Calculated properties

Crystal	Symmetry	System	Method	Cell volume per atom [A^3/atom]	experiment
Na2Pb2Cl3I3	P-4m2	at 0.5 GPa	DFT-PBE	41.5	-
YTaO4	P21	+2% biaxial strain in the (001) plane	PET-OMat-S+D3(BJ) (machine-learned potential)	12.1	unstrained YTaO4 (P2/c): volume = 12.21 Å³/atom (diffraction)
ordered TiSi0.5Ge0.5	Pmmm	-2% uniaxial strain along [001]	MACE-MPA-0 (machine-learned potential)	15.3	-
aluminum lutetium scandium oxide Al2LuScO6	P-6m2	-	SevenNet-l3i5 (machine-learned potential)	12.0	-
W3NbSe2Te6	Pm	-	r²SCAN+D3(BJ)	24.9	-
platinum nickel silicide PtNi3Si4	R3	-3% biaxial strain in the (0001) plane	DFT-PBE	12.2	-
ordered CuIn0.5Ga0.5O2	P-3m1	-	DFT-PBEsol	12.3	-
CdInNH2	P-6m2	-	rev-vdW-DF2	15.8	-
cobalt zinc telluride CoZnTe2	P3m1	+1.5% biaxial strain in the (11-20) plane	MACE-MPA-0 (machine-learned potential)	27.1	-
SiO2	P6_322	-	PET-MAD-S 1.6 (machine-learned potential)	15.6	SiO2 (P3221): volume = 12.58 Å³/atom (298 K, diffraction)
ordered Zr0.5Ti0.5Si0.5Ge0.5	Pm	at 3 GPa	DFT-PBE	16.8	-
CuAu-ordered Ga0.5In0.5P	-	-	GFN1-xTB (tight binding)	24.1	-
Mo-Co compound Mo2Co	Fm-3m	-	EAM (force field)	17.1	-
Fe-Ni compound Fe7Ni	C2/m	+1% biaxial strain in the (001) plane	PET-OMat-S (machine-learned potential)	11.7	-
cubic perovskite CaRuO3	-	-	DFT-PBEsol	11.6	CaRuO3 (Pnma): volume = 11.29 Å³/atom (diffraction)
Co2NiSi6	Fmmm	-	PET-OMat-S (machine-learned potential)	12.9	-